{"compound": "tetragonal CuMg4Zn4Be6AlTe16", "space_group": "I-4", "method": "HSE", "computed E_gap [eV]": 2.48}
{"compound": "orthorhombic InAlAs2", "space_group": "Pna21", "method": "an optimally tuned hybrid with spin-orbit coupling", "computed E_gap [eV]": 1.61}
{"compound": "orthorhombic Li3GaGeSe5", "space_group": "Pna21", "method": "HSE", "computed E_gap [eV]": 2.85}
{"compound": "AgHg2BS4", "space_group": "I-42m", "method": "an optimally tuned hybrid with spin-orbit coupling", "computed E_gap [eV]": 1.43}
{"compound": "monoclinic Sr5O2(AsO4)2", "space_group": "P21", "method": "HSE", "computed E_gap [eV]": 4.27}
{"compound": "tetragonal BeGa2SiAs4", "space_group": "I-4", "method": "HSE", "computed E_gap [eV]": 1.68}
{"compound": "tetragonal CuGa2AsTe2", "space_group": "I-4m2", "method": "HSE", "computed E_gap [eV]": 0.93}
{"compound": "Mg2Zn2TeS3", "space_group": "P-4m2", "method": "HSE", "computed E_gap [eV]": 2.39}
{"compound": "cubic Sr8Al12SbO24I", "space_group": "P-43m", "method": "DD-r²SCANH with spin-orbit coupling", "computed E_gap [eV]": 3.37}
{"compound": "tetragonal Tl2AlF5", "space_group": "P4/mmm", "method": "r²SCAN", "computed E_gap [eV]": 4.25}
{"compound": "Bi2Zr5O13", "space_group": "P21/c", "method": "r²SCAN", "computed E_gap [eV]": 2.95}
{"compound": "half-Heusler TiIrSb", "method": "DD-RSH-CAM with spin-orbit coupling", "computed E_gap [eV]": 1.46, "experiment": "optical gap 2.4 eV (diffuse reflectance)"}
{"compound": "triclinic BiMg3Al5Te9", "space_group": "P1", "method": "HSE", "computed E_gap [eV]": 2.53}
{"compound": "tetragonal Ba3Sc2O5F2", "space_group": "I4/mmm", "method": "an optimally tuned hybrid with spin-orbit coupling", "computed E_gap [eV]": 6.42}
{"compound": "orthorhombic TeO2", "space_group": "Pbcn", "method": "HSE", "computed E_gap [eV]": 3.70, "experiment": "TeO2 (P41212): optical gap 3.5 eV"}
{"compound": "In7Te10", "space_group": "R32", "method": "HSE06+D3", "computed E_gap [eV]": 1.71}
{"compound": "rhombohedral BaTiF6", "space_group": "R-3m", "method": "HSE", "computed E_gap [eV]": 6.72}
{"compound": "Ga2GeTe", "space_group": "I-42d", "method": "HSE", "computed E_gap [eV]": 1.13}
{"compound": "cubic TcSb", "space_group": "P213", "method": "HSE", "computed E_gap [eV]": 1.19}
{"compound": "monoclinic ScTaO4", "space_group": "P21/c", "method": "HSE", "computed E_gap [eV]": 4.21}
{"compound": "orthorhombic MgZnAs2", "space_group": "Pca21", "method": "HSE", "computed E_gap [eV]": 1.29}
{"compound": "CsBiF6", "space_group": "R-3", "method": "G0W0 with spin-orbit coupling", "computed E_gap [eV]": 7.51}
{"compound": "monoclinic Ti4F15", "space_group": "P21", "method": "r²SCAN+U+rVV10", "computed E_gap [eV]": 1.52}
{"compound": "orthorhombic Ca2PtSi3", "space_group": "Fmmm", "method": "r²SCAN", "computed E_gap [eV]": 0.00}